{"formula": "CuAsS", "sg": "Pmn2_1", "xc": "SevenNet-l3i5 (machine-learned potential)", "remark": "without LO-TO splitting", "maximum zone-center phonon frequency (no LO-TO splitting) [cm^-1]": 312}
{"formula": "Sc2InAl3N6", "sg": "P3m1", "xc": "PET-MAD-S 1.6 (machine-learned potential)", "remark": "without LO-TO splitting", "maximum zone-center phonon frequency (no LO-TO splitting) [cm^-1]": 756}
{"formula": "BSeCl", "sg": "Amm2", "case": "+2% uniaxial strain along [010], other dimensions held", "xc": "r²SCAN+D3(BJ)", "remark": "without LO-TO splitting", "maximum zone-center phonon frequency (no LO-TO splitting) [cm^-1]": 991}
{"formula": "Al3W2Mo", "sg": "P2/m", "xc": "DFT (PBEsol)", "remark": "without LO-TO splitting", "maximum zone-center phonon frequency (no LO-TO splitting) [cm^-1]": 370}
{"formula": "gallium mononitride", "xc": "PET-OMAD-S (machine-learned potential)", "remark": "without LO-TO splitting", "maximum zone-center phonon frequency (no LO-TO splitting) [cm^-1]": 673, "experiment": "highest zone-centre phonon 692 cm⁻¹ (300 K, inelastic x-ray scattering)"}
{"formula": "L12 Ag3In", "case": "+5.4% shear strain between [110] and [001]", "xc": "hybrid DFT (HSE06)", "remark": "without LO-TO splitting", "maximum zone-center phonon frequency (no LO-TO splitting) [cm^-1]": 152}
{"formula": "Lu3TaO7", "sg": "C2221", "xc": "DFT (PBEsol)", "remark": "without LO-TO splitting", "maximum zone-center phonon frequency (no LO-TO splitting) [cm^-1]": 895}
{"formula": "delafossite LaCuO2", "sg": "R-3m", "case": "+2.4% biaxial strain in the (0001) plane, other dimensions held", "xc": "PBEsol+U", "remark": "without LO-TO splitting", "maximum zone-center phonon frequency (no LO-TO splitting) [cm^-1]": 612, "experiment": "unstrained LaCuO2 (3-layer polytype, R-3m): highest zone-centre phonon 652 cm⁻¹ (powder, Raman)"}
{"formula": "CdZn3Se3Te", "sg": "Cm", "case": "+3% uniaxial strain along [001]", "xc": "MACE-MPA-0 (machine-learned potential)", "remark": "without LO-TO splitting", "maximum zone-center phonon frequency (no LO-TO splitting) [cm^-1]": 183}
{"formula": "SrCaZnAs2", "sg": "Cmc2_1", "xc": "hybrid DFT (HSE06)", "remark": "without LO-TO splitting", "maximum zone-center phonon frequency (no LO-TO splitting) [cm^-1]": 255}
{"formula": "InGa3AlP5", "sg": "R3m", "xc": "hybrid DFT (HSE06)", "remark": "without LO-TO splitting", "maximum zone-center phonon frequency (no LO-TO splitting) [cm^-1]": 457}
{"formula": "Cd3SnS4", "sg": "P4/mmm", "xc": "DFT (PBEsol)", "remark": "without LO-TO splitting", "maximum zone-center phonon frequency (no LO-TO splitting) [cm^-1]": 256}
{"formula": "Sn2TiSe4Te2", "sg": "C2/m", "case": "at 1.5 GPa", "xc": "rVV10", "remark": "without LO-TO splitting", "maximum zone-center phonon frequency (no LO-TO splitting) [cm^-1]": 236}
{"formula": "W2Al", "sg": "I4/mmm", "xc": "DFT (r2SCAN)", "remark": "without LO-TO splitting", "maximum zone-center phonon frequency (no LO-TO splitting) [cm^-1]": 349}
{"formula": "Pt2Al3", "sg": "P-3m1", "xc": "optB88-vdW", "remark": "without LO-TO splitting", "maximum zone-center phonon frequency (no LO-TO splitting) [cm^-1]": 339}
{"formula": "Ag4SnSb", "sg": "P4/mmm", "case": "+1% biaxial strain in the (110) plane", "xc": "hybrid DFT (HSE06)", "remark": "doubtful: the k-mesh, or the interpolation on it, may be too coarse; without LO-TO splitting", "maximum zone-center phonon frequency (no LO-TO splitting) [cm^-1]": 139}
{"formula": "CaSnTi2O6", "sg": "Amm2", "xc": "PET-OMAD-S (machine-learned potential)", "remark": "without LO-TO splitting", "maximum zone-center phonon frequency (no LO-TO splitting) [cm^-1]": 812}
{"formula": "Cd3HgSe2STe", "sg": "Cm", "xc": "DFT (r2SCAN)", "remark": "without LO-TO splitting", "maximum zone-center phonon frequency (no LO-TO splitting) [cm^-1]": 250}
{"formula": "Pb3S2Se", "sg": "Immm", "xc": "PET-MAD-S 1.6 (machine-learned potential)", "remark": "without LO-TO splitting", "maximum zone-center phonon frequency (no LO-TO splitting) [cm^-1]": 200}
{"formula": "AgZnGe", "sg": "F-43m", "xc": "hybrid DFT (HSE06)", "remark": "without LO-TO splitting", "maximum zone-center phonon frequency (no LO-TO splitting) [cm^-1]": 164}
{"formula": "Ni6In5Sn", "sg": "R32", "case": "+0.75% shear strain between [0001] and [1-100]", "xc": "DFT (r2SCAN)", "remark": "without LO-TO splitting", "maximum zone-center phonon frequency (no LO-TO splitting) [cm^-1]": 227}
{"formula": "Ca3LaFe4C4", "sg": "I4mm", "case": "-1% biaxial strain in the (100) plane", "xc": "DFT (PBEsol)", "remark": "without LO-TO splitting", "maximum zone-center phonon frequency (no LO-TO splitting) [cm^-1]": 631}
{"formula": "HgHf2Ti", "sg": "P4/mmm", "case": "on the lattice of MgHf2Ti", "xc": "PET-MAD-S 1.6 (machine-learned potential)", "remark": "without LO-TO splitting", "maximum zone-center phonon frequency (no LO-TO splitting) [cm^-1]": 194}
{"formula": "YBS3", "sg": "C2/m", "xc": "hybrid DFT (HSE06)", "remark": "without LO-TO splitting", "maximum zone-center phonon frequency (no LO-TO splitting) [cm^-1]": 709}
{"formula": "Ti2Se", "sg": "P63/mmc", "case": "-2.4% biaxial strain in the (0001) plane", "xc": "hybrid DFT (HSE06)", "remark": "without LO-TO splitting", "maximum zone-center phonon frequency (no LO-TO splitting) [cm^-1]": 353}
{"formula": "TaZr2Se6", "sg": "P-3m1", "xc": "r²SCAN+D3(BJ)", "remark": "without LO-TO splitting", "maximum zone-center phonon frequency (no LO-TO splitting) [cm^-1]": 280}
{"formula": "γ-nitrogen (N)", "case": "at 2 GPa", "xc": "rVV10", "remark": "without LO-TO splitting", "maximum zone-center phonon frequency (no LO-TO splitting) [cm^-1]": 2322, "experiment": "N2 (Pa-3) at ambient pressure: highest zone-centre phonon 2328 cm⁻¹ (Raman)"}
{"formula": "Sc2ZnSnO6", "sg": "R3", "case": "+1% uniaxial strain along [0001]", "xc": "DFT (r2SCAN)", "remark": "without LO-TO splitting", "maximum zone-center phonon frequency (no LO-TO splitting) [cm^-1]": 648}
{"formula": "YVO4", "sg": "I41/amd", "case": "+1.5% uniaxial strain along [001]", "xc": "DFT (r2SCAN)", "remark": "without LO-TO splitting", "maximum zone-center phonon frequency (no LO-TO splitting) [cm^-1]": 910, "experiment": "unstrained YVO4 (I41/amd): highest zone-centre phonon 891 cm⁻¹ (powder, FT-Raman)"}
{"formula": "LaPt4Al3", "sg": "R-3m", "xc": "DFT (r2SCAN)", "remark": "without LO-TO splitting", "maximum zone-center phonon frequency (no LO-TO splitting) [cm^-1]": 348}
{"formula": "Si2Ge3C", "sg": "Imm2", "case": "at 10 GPa", "xc": "DFT (PBEsol)", "remark": "without LO-TO splitting", "maximum zone-center phonon frequency (no LO-TO splitting) [cm^-1]": 705}
{"formula": "NiB4", "sg": "R-3m", "case": "+2% biaxial strain in the (0001) plane", "xc": "DFT (r2SCAN)", "remark": "without LO-TO splitting", "maximum zone-center phonon frequency (no LO-TO splitting) [cm^-1]": 954}